First-principles data

Ru2Si (P6_3/mmc, no. 194) was studied in GGA-PBE, where its crystal density equals 9.473 g/cm^3, its average distance from each atom to its closest neighbor equals 2.497 Å, its a-axis lattice constant equals 4.191 Å, its lattice constant c equals 5.306 Å and its avg. 1NN shell distance (Ru site) equals 2.702 Å. In the lab, Ru2Si (Pnma) shows a density of 9.749 g/cm³ (X-ray). Pt2SiGe (Pmc2_1, no. 26) (+1.5% uniaxial strain along [100], other dimensions held) was studied in GGA-PBE, where its DOS within ~0.2 eV of EF equals 0.249 states/eV per atom, its strain energy equals 2.183 meV atom⁻¹ and its σ (uniaxial, tension positive) equals 3.089 GPa. Within DFT-LDA, ZrTaSiN (R3m, no. 160) is found to have a crystal density of 9.247 g/cm^3, an average distance from each atom to its closest neighbor of 2.294 Å, an a-axis lattice constant of 3.232 Å, a lattice constant c of 18.72 Å and an average distance from the Ta site to its 3 nearest neighbors of 2.148 Å. YSc2In2N5 (R3m, no. 160) was studied in PET-OMat-S (machine-learned potential) (remark: without LO-TO splitting), where its maximum zone-center phonon frequency (no LO-TO splitting) equals 595 cm-1. Within GGA-PBE, a freestanding sheet of TaTiS2Se2 is found to have a DOS within ~0.2 eV of EF of 0.780 states/eV per atom. PbSi7C8 (P3m1, no. 156) (+0.75% uniaxial strain along [0001]) was studied in DFT-LDA, where its a-axis lattice constant equals 3.133 Å, its lattice constant c equals 20.84 Å, its crystal density equals 4.686 g/cm^3, its average distance from each atom to its closest neighbor equals 1.896 Å, its shortest Si–X distance (X in the first shell) equals 1.828 Å and its longest center-to-vertex distance in the Si coordination polyhedron equals 1.915 Å. Within GGA-PBEsol, a freestanding sheet of In5GaS6 (remark: doubtful) is found to have a valence band maximum below the vacuum level of 6.27 eV. Sn3Ge3As8 (R-3m, no. 166) was studied in GGA-PBEsol, where its DOS within ~0.4 eV of EF equals 0.580 states/eV per atom. InAl2BAs4 (R3m, no. 160) was studied in PET-MAD-S 1.6 (machine-learned potential), where its softest optical mode frequency at q = 0 (negative if unstable) equals 45.64 cm-1. Within GGA-PBEsol, TaP (Fm-3m, no. 225) is found to have a DOS within ~0.2 eV of EF of 0.667 states/eV per atom and an average electron speed at the Fermi level of 7.351 10⁵ m/s. rock-salt ScN (Fm-3m, no. 225) was studied in PET-MAD-S 1.6 (machine-learned potential), where its V/N equals 11.2 Å^3/atom. Experimentally, it has a volume of 10.94 Å³/atom (diffraction). Pb2ScTaS6 (C2/m, no. 12) was studied in SevenNet-l3i5 (machine-learned potential), where its V/N equals 23.2 Å^3/atom.